Computed values

With r²SCAN, we obtain for monoclinic La3ScO6 [No. 8] a ρ_calc of 5.802 g/cc, a ⟨dNN⟩ of 2.214 Å, an a-axis lattice constant of 13.58 Å, a b-axis lattice constant of 3.968 Å, a unit cell dimension c of 6.302 Å and an interaxial angle β in the conventional cell of 110.0 deg.
Measurements on Nb2CS (P63/mmc) find a = 3.278, c = 11.49 Å (powder XRD). With GGA-PBEsol, we obtain for Nb2CS MAX phase a ρ_calc of 7.162 g/cc, a ⟨dNN⟩ of 2.288 Å, an a-axis lattice constant of 3.265 Å, a unit cell dimension c of 11.55 Å and an average nearest-neighbor distance at the 3-coordinate Nb site of 2.187 Å.
With GGA-PBEsol, we obtain for HfTiN2F2 [P-4m2] a ρ_calc of 7.705 g/cc, a ⟨dNN⟩ of 2.101 Å, an a-axis lattice constant of 3.544 Å, a unit cell dimension c of 5.018 Å and an average nearest-neighbor distance at the 8-coordinate Ti site of 2.160 Å.
Calculations on orthorhombic SrCdPCl [No. 25] with GGA-PBE yield a ρ_calc of 4.059 g/cc, a ⟨dNN⟩ of 2.698 Å, an a-axis lattice constant of 4.781 Å, a b-axis lattice constant of 5.168 Å, a unit cell dimension c of 4.412 Å and an average nearest-neighbor distance at the 2-coordinate Sr site of 2.756 Å.
With GGA-PBE, we obtain for InAl2BN4 [Pm] a ρ_calc of 4.575 g/cc, a ⟨dNN⟩ of 1.764 Å, an a-axis lattice constant of 5.045 Å, a b-axis lattice constant of 3.132 Å, a unit cell dimension c of 5.414 Å and an interaxial angle β in the conventional cell of 91.55 deg.
Calculations on orthorhombic LiFeSbO4 [No. 62] with GGA-PBEsol (remark: not the ground state) yield a ρ_calc of 4.992 g/cc, a ⟨dNN⟩ of 1.961 Å, an a-axis lattice constant of 10.65 Å, a b-axis lattice constant of 5.947 Å, a unit cell dimension c of 5.218 Å and an average nearest-neighbor distance at the 4-coordinate Sb site of 1.958 Å.
With GGA-PBE, we obtain for cubic CuWMoAl [No. 216] a ρ_calc of 10.32 g/cc, a ⟨dNN⟩ of 2.685 Å, an a-axis lattice constant of 6.200 Å and an average nearest-neighbor distance at the 8-coordinate Cu site of 2.685 Å.
Calculations on Cu8S5Se3 [P3m1] with GGA-PBEsol yield a ρ_calc of 5.249 g/cc, a ⟨dNN⟩ of 2.236 Å, an a-axis lattice constant of 3.675 Å, a unit cell dimension c of 24.50 Å and an average nearest-neighbor distance at the 4-coordinate Cu site of 2.269 Å.
Calculations on cubic LiZn3 [No. 225] with GGA-PBE yield a ρ_calc of 5.880 g/cc, a ⟨dNN⟩ of 2.651 Å, an a-axis lattice constant of 6.122 Å and an average nearest-neighbor distance at the 12-coordinate Zn site of 2.788 Å.
Calculations on In2AlSb3 [C222] with GGA-PBEsol yield a ρ_calc of 5.259 g/cc, a ⟨dNN⟩ of 2.728 Å, an a-axis lattice constant of 6.400 Å, a b-axis lattice constant of 19.18 Å and a unit cell dimension c of 6.399 Å.
Calculations on rhombohedral Zn2HfSiO6 [No. 146] with GGA-PBEsol yield a ρ_calc of 7.096 g/cc, a ⟨dNN⟩ of 1.878 Å, an a-axis lattice constant of 5.096 Å, a unit cell dimension c of 13.52 Å and an average nearest-neighbor distance at the 6-coordinate Hf site of 2.086 Å.
With GGA-PBE, we obtain for orthorhombic Hf3Pd2Si3 [No. 63] a ρ_calc of 10.39 g/cc, a ⟨dNN⟩ of 2.527 Å, an a-axis lattice constant of 3.914 Å, a b-axis lattice constant of 10.40 Å, a unit cell dimension c of 13.07 Å and an average nearest-neighbor distance at the 4-coordinate Pd site of 2.455 Å.
Calculations on trigonal Hf2Si6C7Ge [No. 156] with GGA-PBEsol yield a ρ_calc of 5.634 g/cc, a ⟨dNN⟩ of 1.950 Å, an a-axis lattice constant of 3.200 Å, a unit cell dimension c of 22.68 Å and an average Hf-site bond length (first coordination sphere) of 2.082 Å.
With GGA-PBEsol, we obtain for cubic RuTiAl2 [No. 225] a ρ_calc of 5.890 g/cc, a ⟨dNN⟩ of 2.648 Å, an a-axis lattice constant of 6.116 Å and an average nearest-neighbor distance at the 8-coordinate Ti site of 2.648 Å.
Calculations on orthorhombic PbMgSSe [No. 25] with GGA-PBEsol yield a ρ_calc of 5.708 g/cc, a ⟨dNN⟩ of 2.665 Å, an a-axis lattice constant of 4.142 Å, a b-axis lattice constant of 5.613 Å, a unit cell dimension c of 4.286 Å and an average nearest-neighbor distance at the 2-coordinate Mg site of 2.496 Å.
When Au (P63/mmc) is measured, a = 2.9, c = 4.88 Å (diffraction). When Au (ccp, Fm-3m) is measured, the density is 19.32 g/cm³ (293 K). With GGA-PBEsol, we obtain for 2H-gold a ρ_calc of 19.23 g/cc, a ⟨dNN⟩ of 2.859 Å, an a-axis lattice constant of 2.859 Å, a unit cell dimension c of 4.804 Å and an average nearest-neighbor distance at the 12-coordinate Au site of 2.887 Å.
Calculations on MnAuNiIn [F-43m] with GGA-PBEsol yield a ρ_calc of 11.47 g/cc, a ⟨dNN⟩ of 2.715 Å, an a-axis lattice constant of 6.269 Å and an average nearest-neighbor distance at the 8-coordinate Au site of 2.715 Å.
Experimentally, Al (Fm-3m) has a density of 2.7 g/cm³ (cast) and a = 4.05 Å (fcc, 298 K, X-ray diffraction). Calculations on cubic aluminium [No. 225] with GGA-PBE yield a ρ_calc of 2.726 g/cc, a ⟨dNN⟩ of 2.854 Å, an a-axis lattice constant of 4.036 Å and an average nearest-neighbor distance at the 12-coordinate Al site of 2.854 Å.
Calculations on monoclinic ordered ScAl0.5Ga0.5O3 [No. 8] with GGA-PBEsol yield a ρ_calc of 4.306 g/cc, a ⟨dNN⟩ of 1.921 Å, an a-axis lattice constant of 11.75 Å, a b-axis lattice constant of 3.051 Å, a unit cell dimension c of 6.354 Å and an interaxial angle β in the conventional cell of 106.8 deg.
Calculations on orthorhombic PbSrSn2Se6 [No. 44] with r²SCAN yield a ρ_calc of 5.881 g/cc, a ⟨dNN⟩ of 2.779 Å, an a-axis lattice constant of 7.332 Å, a b-axis lattice constant of 10.39 Å, a unit cell dimension c of 7.461 Å and an average nearest-neighbor distance at the 5-coordinate Pb site of 3.069 Å.
Calculations on orthorhombic Fe2CoMnB2 [No. 42] with LDA yield a ρ_calc of 8.273 g/cc, a ⟨dNN⟩ of 2.083 Å, an a-axis lattice constant of 4.043 Å, a b-axis lattice constant of 7.022 Å, a unit cell dimension c of 6.991 Å and an average nearest-neighbor distance at the 15-coordinate Mn site of 2.420 Å.
In the lab, CoSi (B20, P213) shows a density of 6.5 g/cm³. Calculations on CsCl-type CoSi [Pm-3m] with GGA-PBE yield a ρ_calc of 6.698 g/cc, a ⟨dNN⟩ of 2.411 Å, an a-axis lattice constant of 2.784 Å and an average nearest-neighbor distance at the 8-coordinate Co site of 2.411 Å.
In experiments on unstrained EuTiO3 (perovskite type, Pm-3m), the density is 6.952 g/cm³ (X-ray cell volume). Calculations on cubic europium(II) titanate [No. 221] (+1.2% (110) biaxial strain) with GGA-PBEsol yield a ρ_calc of 6.948 g/cc, a ⟨dNN⟩ of 2.102 Å, a shortest bond length from Ti to its first coordination sphere of 1.942 Å, a d_max from Ti to its first coordination shell of 1.963 Å and a (110) out-of-plane strain of -0.896 %.
Calculations on ScGaAl2S6 [R3] with GGA-PBE yield a ρ_calc of 3.178 g/cc, a ⟨dNN⟩ of 2.422 Å, an a-axis lattice constant of 6.231 Å, a unit cell dimension c of 16.83 Å and an average nearest-neighbor distance at the 6-coordinate Sc site of 2.560 Å.
With LDA, we obtain for orthorhombic Ta2Si2CGe3 [No. 35] a ρ_calc of 8.594 g/cc, a ⟨dNN⟩ of 2.273 Å, an a-axis lattice constant of 8.516 Å, a b-axis lattice constant of 16.07 Å, a unit cell dimension c of 3.660 Å and an average Ta-site bond length (first coordination sphere) of 2.335 Å.
Calculations on trigonal Zr3S2Se4 [No. 164] with PBE+D3(BJ) yield a ρ_calc of 5.136 g/cc, a ⟨dNN⟩ of 2.627 Å, an a-axis lattice constant of 3.703 Å, a unit cell dimension c of 17.80 Å and an average nearest-neighbor distance at the 6-coordinate Zr site of 2.643 Å.
Calculations on PbZnSeTe [R3m] with GGA-PBE yield a ρ_calc of 5.728 g/cc, a ⟨dNN⟩ of 2.674 Å, an a-axis lattice constant of 4.412 Å, a unit cell dimension c of 24.72 Å and an average nearest-neighbor distance at the 4-coordinate Pb site of 3.045 Å.
Calculations on cubic ordered Hf0.25Zr0.75N [No. 221] with GGA-PBEsol yield a ρ_calc of 9.028 g/cc, a ⟨dNN⟩ of 2.269 Å, an a-axis lattice constant of 4.538 Å and an average nearest-neighbor distance at the 6-coordinate Zr site of 2.269 Å.
Experiment gives unstrained TiFe (Pm-3m) a density of 6.5 g/cm³ (298 K, as-cast). Calculations on B2 TiFe (+2.4% (001) biaxial strain) with GGA-PBEsol yield a ρ_calc of 6.692 g/cc, a ⟨dNN⟩ of 2.557 Å, a shortest bond length from Fe to its first coordination sphere of 2.557 Å, a d_max from Fe to its first coordination shell of 2.557 Å and a (001) out-of-plane strain of -1.078 %.
With GGA-PBE, we obtain for trigonal MnCoTe2 [No. 164] (remark: doubtful) a ρ_calc of 7.622 g/cc and an a-axis lattice constant of 4.156 Å.
Calculations on cubic Zr3SiO8 [No. 215] (ε_[110] = +2.4%, uniaxial) with r²SCAN yield a ρ_calc of 5.553 g/cc, a ⟨dNN⟩ of 1.902 Å, a shortest bond length from Zr to its first coordination sphere of 2.060 Å, a d_max from Zr to its first coordination shell of 2.093 Å and a mean lateral strain ε_lat of -0.753 %.
Calculations on trigonal LuCuSbI [No. 156] with GGA-PBEsol yield a ρ_calc of 7.099 g/cc, a ⟨dNN⟩ of 2.625 Å, an a-axis lattice constant of 4.342 Å, a unit cell dimension c of 6.979 Å and an average Sb-site bond length (first coordination sphere) of 2.469 Å.